{"compound": "trigonal Li2Mn(OH)6", "space_group": "P31c, #159", "method": "r2SCAN", "calculated minimum direct energy gap [eV]": 3.45}
{"compound": "Cs2PtBr6", "space_group": "P-3m1", "method": "HSE06", "calculated minimum direct energy gap [eV]": 2.49, "experimental value": "Cs2PtBr6 (Fm-3m): optical gap 1.88 eV (powder)"}
{"compound": "S2O7I3Cl3", "space_group": "P1", "method": "r²SCAN+D4", "calculated minimum direct energy gap [eV]": 1.92}
{"compound": "cubic Cs2NiPdF6", "space_group": "Fm-3m, #225", "method": "PBE", "calculated minimum direct energy gap [eV]": 0.96}
{"compound": "tetragonal RbCdAs", "space_group": "P4/nmm, #129", "method": "HSE06", "calculated minimum direct energy gap [eV]": 0.81}
{"compound": "rhombohedral Rb2Ni3O4", "space_group": "R-3m, #166", "method": "HSE06", "calculated minimum direct energy gap [eV]": 3.78}
{"compound": "tetragonal KNaSO4", "space_group": "I-4, #82", "method": "HSE06", "calculated minimum direct energy gap [eV]": 6.90, "ρ [g/cm^3]": 2.26, "decomposition energy ΔE_d (compound minus competing phases) [meV per atom]": 47}
{"compound": "orthorhombic SrGdCuTe3", "space_group": "Cmcm, #63", "method": "r2SCAN", "calculated minimum direct energy gap [eV]": 1.15}
{"compound": "CsKCa2F6", "space_group": "P4/mmm", "method": "r²SCAN0", "calculated minimum direct energy gap [eV]": 10.21, "ρ [g/cm^3]": 3.44, "decomposition energy ΔE_d (compound minus competing phases) [meV per atom]": 17}
{"compound": "orthorhombic MnV2O6", "space_group": "C222, #21", "method": "r2SCAN", "calculated minimum direct energy gap [eV]": 1.35, "experimental value": "MnV2O6 (C2/m): smallest direct gap 1.44 eV (powder, diffuse reflectance)"}
{"compound": "rhombohedral HgGa4Sb4Se", "space_group": "R3m, #160", "method": "HSE06", "calculated minimum direct energy gap [eV]": 0.46, "ρ [g/cm^3]": 5.98, "decomposition energy ΔE_d (compound minus competing phases) [meV per atom]": 6}
{"compound": "Ca3Cu2O4Br2", "space_group": "I4/mmm", "method": "r²SCAN+rVV10", "calculated minimum direct energy gap [eV]": 1.30}
{"compound": "monoclinic ordered Rb0.5Na0.5InO2", "space_group": "P2/m, #10", "method": "HSE06", "calculated minimum direct energy gap [eV]": 3.41}
{"compound": "rhombohedral NaBiF6", "space_group": "R-3, #148", "method": "HSE06", "calculated minimum direct energy gap [eV]": 5.39}
{"compound": "orthorhombic Li5AgS3", "space_group": "Imm2, #44", "method": "r²SCANh", "calculated minimum direct energy gap [eV]": 3.69, "ρ [g/cm^3]": 2.73, "decomposition energy ΔE_d (compound minus competing phases) [meV per atom]": 13}
{"compound": "Ca2NiFeO4", "space_group": "I4/mmm", "method": "HSE06", "calculated minimum direct energy gap [eV]": 1.19}